Q: What does SevenNet-0 (machine-learned potential) give for YTaO4 (space group I41md)?
A: The volume is 14 Å³/atom.
In the lab, YTaO4 (P2/c) shows a volume of 12.22 Å³/atom (diffraction).

Q: What does PET-OMAD-S (machine-learned potential) give for rhombohedral AlBN₂ (space group R3m, #160)?
A: The volume is 8 Å³/atom.

Q: What does MACE-MPA-0 (machine-learned potential) give for rhombohedral Ni₃Si₄ (space group R3̄m, #166)?
A: The volume is 13 Å³/atom.

Task: estimate the DFT (PBEsol) result for cubic LiSr₄Ta₃O₁₂ (space group Im3̄m, #229).
Answer: volume 13 Å³/atom